Task: estimate the HISS result for CoPS (space group P21/c).
Answer: theoretical direct gap Eg,dir 2.321 eV

Q: What does TASK give for a film with its surfaces parallel to the (010) planes of Br3 Ca1 In1 (about 14 Å thick, with Tl for the outermost In)?
A: The theoretical direct gap Eg,dir is 4.617 eV.

Task: estimate the HSE06 result for the (10-10) surface of LaInO3 (space group P63/mmc) (13.2 Å film).
Answer: theoretical direct gap Eg,dir 3.562 eV

Task: estimate the HSE06 result for the (010) surface plane of Ca1 La2 O6 Zr1 (space group No. 14) (9.0 Å film).
Answer: theoretical direct gap Eg,dir 4.579 eV

Task: estimate the HSE06 result for the (100) surface plane of As1 In5 P4 (space group No. 82) (14.0 Å film).
Answer: theoretical direct gap Eg,dir 1.755 eV

Q: What does HSE06+D3 give for a 2D slab of S2 Se2 Sn1 Zr1 (space group No. 12) (1 layer)?
A: The theoretical direct gap Eg,dir is 1.683 eV.

Q: What does GGA-PBEsol give for the (11-20) surface plane of Pt1 Te1 Y2 (space group No. 160) (6.2 Å film) (remark: doubtful: the gap is so narrow that the bands may be crossed or inverted)?
A: The theoretical direct gap Eg,dir is 0.078 eV.

Task: estimate the HSE06+D3 result for SiS (space group Cmc21).
Answer: theoretical direct gap Eg,dir 0.947 eV

Q: What does TASK give for the (11-20) surface plane of Al1 Ca1 H1 Si1 (space group No. 156) (4.1 Å film)?
A: The theoretical direct gap Eg,dir is 1.479 eV.

Q: What does PBEsol+D3(BJ) give for the (100) surface plane of Li2 Se4 Sn1 Sr1 (space group No. 121) (10.5 Å film)?
A: The theoretical direct gap Eg,dir is 2.067 eV.

Task: estimate the HSE06 result for the (100) surface plane of Ag1 F1 Sr1 Te1 (space group No. 129) (4.3 Å film).
Answer: theoretical direct gap Eg,dir 1.595 eV

Q: What does HSE06+D3(BJ) give for a 2D slab of GeP (germanium phosphide) (space group No. 164) (1 layer)?
A: The theoretical direct gap Eg,dir is 2.921 eV.
Measurements on bulk GeP (C2/m) find a band gap of 0.9 eV.